First-principles data

PdSeO4 [C2/c] / DFT (PBEsol) / bulk modulus B0 22 GPa
monoclinic Ag2 Cs3 K1 Sb2 [#6] / DFT (PBEsol) / bulk modulus B0 16 GPa
WN [Pnma] / DFT (PBEsol) / bulk modulus B0 396 GPa; vs experiment: WN (P-6m2): bulk modulus 342 GPa (powder, hydrostatic volume compression)
tetragonal Cr2 O6 Sr3 [#139] / rigid-ion Morse (force field) / bulk modulus B0 110 GPa
Mg6AgGa2 [P-62m] / PET-OMat-S (machine-learned potential) / bulk modulus B0 47 GPa
cubic Cu1 In1 Y2 [#225] / HSE06 hybrid DFT / bulk modulus B0 65 GPa
hexagonal Al1 Ru1 Zr1 [#189] / DFT (PBEsol) / bulk modulus B0 164 GPa
AgCo2Al3 [P4/mmm] / HISS / bulk modulus B0 147 GPa